Simulation summary

Compound & Symmetry & System & Functional & Remark & Result & experimental value \\
\hline
YNb2Os3 & #123 & - & r²SCAN & - & average volume per atom 18 A^3/atom & - \\
SrGe2 (strontium digermanide) & #65 & - & r²SCAN & - & heat of formation -0.5 eV per atom & - \\
MnBr2 (manganous bromide) & #58 & - & r2SCAN+U+rVV10 & - & largest atom-resolved magnetic moment 4.54 μB; magnetization 0.00 T; E(lowest non-FM order) − E(FM) -28.4 meV per magnetic atom & MnBr2 (trigonal, P-3m1): ordered moment 5 μB (for Mn, 1.35 K) \\
K3CuZn2As3 & P-62m & - & r2SCAN+rVV10 & - & average volume per atom 25 A^3/atom & - \\
LuIrC & #198 & - & GGA-PBE & - & heat of formation -0.4 eV per atom & - \\
K2SbAs3Te2 & #1 & - & r2SCAN+rVV10 & - & average volume per atom 33 A^3/atom & - \\
KFeF5 & #123 & - & r2SCAN+U & - & average volume per atom 16 A^3/atom & - \\
Sr2EuBiO3 & #5 & - & r2SCAN+rVV10 & - & average volume per atom 28 A^3/atom & - \\
Rb2ZrSe3 & #15 & - & HSEsol & - & heat of formation -1.5 eV per atom & - \\
LaIrI & #164 & species: O2 & r2SCAN+rVV10 & - & energy liberated on incorporation of O2 11.83 eV per molecule; gravimetric O2 uptake in the first step 0.9 % & - \\
KBi2 & #227 & - & phonons alone in PBEsol, at 300 K & - & electron λ_mfp(300 K) 5.5 nm & - \\
TlAlF4 (thallium tetrafluoroaluminate) & #36 & - & r²SCAN & - & heat of formation -3.2 eV per atom & - \\
CeY2ScO6 & #2 & - & r2SCAN+U & the magnetic order is undecided & largest atom-resolved magnetic moment 0.92 μB; magnetization 0.08 T; E(lowest non-FM order) − E(FM) 0.0 meV per magnetic atom & - \\
YAlSi & #63 & - & r²SCAN & - & average volume per atom 20 A^3/atom & volume 19.57 Å³/atom (diffraction) \\
K3LaP6 & R-3c & - & r2SCAN+rVV10 & - & average volume per atom 27 A^3/atom & - \\
BaCoMnOS2 & #11 & transition: Néel & r2SCAN linear response, mean field & - & T_N^MFA (linear response) 742 K & - \\
MnTe & Cm & - & r²SCAN & - & heat of formation -0.5 eV per atom & MnTe (P63/mmc): formation enthalpy -26.6 kcal/mol (298 K, calorimetry) \\
LiLaCdAs2 & #164 & - & r²SCAN & - & heat of formation -1.1 eV per atom & - \\
Ba2SrI5Br & Pm & - & r2SCAN+rVV10 & - & heat of formation -2.1 eV per atom & - \\
K3AuGe4 & Pmmn & - & r2SCAN+rVV10 & - & net magnetic moment μ 0.0 Bohr magnetons per atom & - \\
Ag2Se (disilver selenide) & #57 & - & HSE06 & - & computed bandgap 1.3 eV & Ag2Se (P212121): band gap 0.2 eV (polycrystal) \\
Ta2S & #164 & - & r2SCAN+rVV10 & - & heat of formation -0.5 eV per atom & - \\
CeRh3Si2 & #74 & - & r²SCAN & - & average volume per atom 16 A^3/atom & - \\
AcSeBr & #14 & - & r2SCAN+rVV10 & - & average volume per atom 35 A^3/atom & - \\